DFT results

formula, space group, case, theory, computed smallest direct gap [eV], lab value
fluorite CaF2, -, -, DFT (LDA), 6.997, smallest direct gap = 12.1 eV (far-UV reflectance)
MgS, P6_3mc, -, DFT-PBEsol, 3.327, -
In8P7As, Cm, -3% biaxial strain in the (010) plane, r2SCAN+rVV10, 0.889, -
cubic perovskite TiBaO3, -, -, DFT-r2SCAN, 2.260, "band gap = 3.41 eV (thermal gap from high-temperature equilibrium conductivity (above 600 C), conductivity minimum vs PO2)"
HfMgO3, R3m, -, vdW-DF-cx, 2.689, -
InGa5PAs5, P3m1, -, DFT-HSE06, 0.931, -
AlGaN2, R-3m, -, PBE0@PBE, 4.909, -
MoWTe4, C2/m, -1.6% uniaxial strain along [001], DFT-PBE, 1.073, -